| compound | symmetry | case | experiment | functional | remark | result |
|---|---|---|---|---|---|---|
| ScBiSb2Te6 | Cm | neutral Sb vacancy (site 1 of 2), 30-atom cell | - | rev-vdW-DF2 | doubtful | net spin magnetization integrated over the cell 0.368 Bohr magnetons; largest single-site spin moment (m_max) 0.039 Bohr magnetons |
| tetragonal NbWMo6 | P4/mmm | neutral Nb antisite on the W site (Nb_{W}), 32-atom cell, from the pure elements | - | LAK | doubtful: it includes the strain energy of another functional's geometry | formation energy E_f -0.12 eV |
| Ti3InN | R-3m | Ag substituting for Ti, 1 in 21 | - | r2SCAN | - | a-axis length 5.998 angstrom; unit-cell parameter c 7.270 angstrom; average nearest-neighbor distance at the 2-coordinate dopant site 2.330 angstrom; atomic volume change ΔΩ/Ω0 0.918 % |
| orthorhombic Ag2HgSnSe4 | Pmn21 | - | a = 8.461, b = 7.34, c = 6.99 Å (diffraction, on the paper's own axes) | r2SCAN | - | a-axis length 8.464 angstrom; unit cell dimension b 7.502 angstrom; unit-cell parameter c 7.102 angstrom |
| orthorhombic Sc3VO7 | C2221 | Zr at the vanadium position (Zr_{V}), 1 in 4 | - | LDA | doubtful: it includes the strain energy of another functional's geometry | substitution energy -0.26 eV |
| monoclinic CaY2ZrP4 | P2/m | neutral Zr antisite on the Ca site (Zr_{Ca}), 32-atom cell, from the pure elements | - | LDA | doubtful: it includes the strain energy of another functional's geometry | formation energy E_f -0.79 eV |
| tetragonal CoPt4Zn (110) | P4/mmm | 5.8 Å film | - | PBEsol | - | mean nearest-neighbour distance 2.588 angstrom; slab thickness between the outermost nuclei 4.194 angstrom; shortest interatomic distance d_min 2.524 angstrom |
| 1T-TiS2 | P-3m1 | Nb at the Ti position (Nb_{Ti}), 1 in 9 | - | rVV10 | - | substitution energy 0.89 eV |
| Ba3WO6 | C2/m | Rb substituting for Ba (5-fold site), 1 in 12 | - | DD-r2SCANH | - | net spin magnetization integrated over the cell 1 Bohr magnetons; largest single-site spin moment (m_max) 0.281 Bohr magnetons |
| tetragonal SrPt2GaAl | I-4m2 | - | - | r2SCAN | - | a-axis length 4.228 angstrom; unit-cell parameter c 11.15 angstrom |
| MoIr | - | (110) slab, about 10 Å thick ({100} on the underlying cubic axes), with Rh for the outermost Ir | - | HSEsol | - | average DOS within approximately ±0.2 eV of the Fermi level 0.653 states/eV per atom |
| chalcopyrite ZnSnN2 (110) | I-42d | 8.4 Å film | - | HSE12 | - | ionisation energy 6.23 eV |